Calculated properties

Calculations on the SnSb (100) surface (space group I$\bar{4}$m2, no. 119) (12.1 Å slab) with PBE yield an average nearest-neighbor distance of 3.039 Å, a height difference between the highest and lowest nuclei in the film of 9.336 Å and a separation of the closest pair of atoms of 2.973 Å.
Calculations on V$_2$WTiGe$_8$ (space group C222, no. 21) with MACE-MPA-0 (machine-learned potential) yield a formation energy from the elements of -0.19 eV/atom.
Calculations on the Ni$_2$KSe$_2$ (100) surface (space group I4/mmm, no. 139) (3.9 Å slab) with PBEsol yield a surface energy per unit area of 0.40 J/m2.
With PBEsol, we obtain for PtSn$_3$Se$_2$S$_6$ (space group R$\bar{3}$m, no. 166) an electron effective mass of 0.69 m0.
Calculations on CuZnCdMgO$_4$ (space group Pm, no. 6) with SevenNet-l3i5 (machine-learned potential) yield a cell volume per atom of 13.3 Å3/atom.
With PBE+D3(BJ), we obtain for a free-standing 2D crystal of CdCl$_2$ (space group R$\bar{3}$m, no. 166) (1-layer-thick film) an electron affinity χ of 4.03 eV.
Calculations on a sheet of WSe2 with PBE yield a theoretical widest band gap in the vicinity of the Fermi level of 1.535 eV and a theoretical HOMO-LUMO gap of 1.535 eV.
With PBEsol, we obtain for F$_{\mathrm{C}}$ in a sheet of C (on 1 of 32 sublattice sites) a work function Φ of 4.87 eV.
Calculations on W$_{\mathrm{Nb}}$ in Al$_6$NbTa (space group Cmmm, no. 65) (-0.75% (010) epitaxial strain ({001} in tetragonal indexing), dopant fraction 1/4) with PBEsol yield a ΔE$_{sub}$ of 1.17 eV.
With LDA, we obtain for N substituting for O (site 3 of 3) in Pb2ZrGeO6 (space group I4mm) (8.33% N) a theoretical widest band gap in the vicinity of the Fermi level of 1.629 eV and a theoretical HOMO-LUMO gap of 0.000 eV.
Calculations on B$_{\mathrm{Si}}$ in Zr$_3$Si$_3$N$_8$ (space group R3, no. 146) (on 1 of 6 sublattice sites) with SevenNet-0 (machine-learned potential) yield a ΔE$_{sub}$ of 0.64 eV.
With PBEsol, we obtain for RbPb2AsBr2(11-20) surface (space group P-6m2, no. 187) (8.6 Å thin film) a theoretical energy band gap of 0.71 eV.
Calculations on Si4Sn3Ge (space group P-43m) with PET-OMAD-S (machine-learned potential) yield a v$_L$ (polycrystal) of 4.852 km s⁻¹, a transverse sound velocity v$_t$ of the polycrystalline aggregate of 2.689 km s⁻¹ and a θ$_D$^el of 303.4 K.
With r2SCAN, we obtain for Co$_{\mathrm{Cr}}$ in Cr$_4$AlCuS$_8$ (space group I$\bar{4}$m2, no. 119) (on 1 of 8 sublattice sites) (remark: doubtful: it includes the strain energy of another functional's geometry) a ΔE$_{sub}$ of 1.67 eV.
With PBEsol, we obtain for neutral O$_{\mathrm{i}}$ in delta-MoN (space group P6$_3$mc, no. 186) (32-atom host supercell) a density of states N(E) averaged over approximately E$_F$ ± 0.4 eV of 0.447 states/eV per atom.
With MACE-MPA-0 (machine-learned potential), we obtain for a neutral N vacancy in HfNbCN (space group R3m) (28-atom cell, from the pure elements) a defect formation energy of 2.57 eV.
Calculations on P$_{\mathrm{Te}}$ in a sheet of CuTe (P doping level: 25%) with LDA (remark: doubtful) yield a density of states N(E) averaged over approximately E$_F$ ± 0.4 eV of 0.343 states/eV per atom.
With revPBE, we obtain for NiCoMn$_2$P$_2$ (space group P2$_1$/m, no. 11) a density of states N(E) averaged over approximately E$_F$ ± 0.4 eV of 0.536 states/eV per atom, a near-E$_F$ spin polarization of -43.67 % and a maximum site-projected spin moment of 2.488 μB.
With PBE+D3(BJ), we obtain for Br$_{\mathrm{S}}$ in NaCl-type BaS (on 1 of 16 sublattice sites) a theoretical widest band gap in the vicinity of the Fermi level of 2.062 eV and a theoretical HOMO-LUMO gap of 0.000 eV. In the lab, undoped BaS (rock salt, Fm-3m) shows a band gap of 3.8 eV.
With r2SCAN, we obtain for Zr$_3$CN$_2$ (space group P2$_1$/m, no. 11) a calculated density of 6.990 g/cm^3, an average nearest-neighbor distance of 2.293 Å, a unit-cell edge length a of 5.679 Å, a unit cell dimension b of 3.275 Å, a cell length c of 8.014 Å and a conventional unit-cell parameter β of 90.03 °.
With rVV10, we obtain for neutral As$_{\mathrm{Pb}}$ in PbAs$_2$Se$_2$Te$_2$ (space group R$\bar{3}$m, no. 166) (28-atom host supercell) a mean outward relaxation of the nearest neighbours around the defect of -0.146 Å and a maximum host-atom displacement of 0.220 Å.
With PBE, we obtain for Nb$_2$TaSrC$_6$ (space group Cm, no. 8) a calculated density of 6.880 g/cm^3, an average nearest-neighbor distance of 1.731 Å, a unit-cell edge length a of 6.917 Å, a unit cell dimension b of 11.53 Å, a cell length c of 3.356 Å and a conventional unit-cell parameter β of 108.3 °.
With RPBE, we obtain for Sn substituting for Si (next to 4 Si and 4 Ti) in Ti3WSi8 (space group Pm) (1 in 32) (remark: doubtful: it includes the strain energy of another functional's geometry) a ΔE$_{sub}$ of 1.53 eV.
Calculations on the LiAsSe$_2$ (110) surface (space group C2/m, no. 12) (5.4 Å slab) with r2SCAN yield an IP of 5.26 eV.
Calculations on Cd substituting for Ga (site 3 of 4) in InGaSe2 (space group Pm) (1 in 8) with r2SCAN+D4 (remark: doubtful: it includes the strain energy of another functional's geometry) yield a ΔE$_{sub}$ of 0.87 eV.
Calculations on CaAl2Si2-type Cd$_2$BaAs$_2$ (space group P$\bar{3}$m1, no. 164) with HSE06@PBE yield a theoretical direct gap E$_g$,dir of 0.807 eV. In experiments on it, the band gap is 0.73 eV (powder, photoluminescence).
With SCAN, we obtain for neutral Va$_{\mathrm{La}}$ in Mn$_2$LaGe$_2$ (space group I4/mmm, no. 139) (25-atom host supercell, chemical potentials taken from the elemental phases) (remark: doubtful: it includes the strain energy of another functional's geometry) a defect formation energy of 3.98 eV.
With MACE-MPA-0 (machine-learned potential), we obtain for InAl$_5$Sb$_6$ (space group P31m, no. 157) a cell volume per atom of 30.9 Å3/atom.
With PET-OMat-S (machine-learned potential), we obtain for the FeCo (001) surface (space group Imma, no. 74) (4.0 Å slab) a surface energy per unit area of 2.23 J/m2.
Calculations on pseudobrookite-type TiAl$_2$O$_5$ with r2SCAN yield a unit-cell edge length a of 3.592 Å, a unit cell dimension b of 9.347 Å, a cell length c of 9.670 Å, a calculated density of 3.720 g/cm^3, an average nearest-neighbor distance of 1.849 Å and a mean Ti–neighbor distance (6 nearest neighbors) of 1.973 Å. Experimentally, it has a = 3.593, b = 9.431, c = 9.637 Å (orthorhombic pseudobrookite type, powder, 300 K, Cmcm setting, time-of-flight neutron diffraction, on the paper's own axes) and a density of 3.73 g/cm³ (theoretical (X-ray) density).
With HSE06@PBE, we obtain for the (100) surface of BaSrF4 (space group P4/nmm) (6.3 Å film) an electron affinity χ of 0.78 eV.
Calculations on the HfSiS (100) surface (space group P4/nmm, no. 129) (3.5 Å slab) with PBEsol yield a theoretical energy band gap of 0.00 eV. Experimentally, bulk HfSiS (PbFCl-type tetragonal, P4/nmm) has a band gap of 0 eV (metallic, no gap).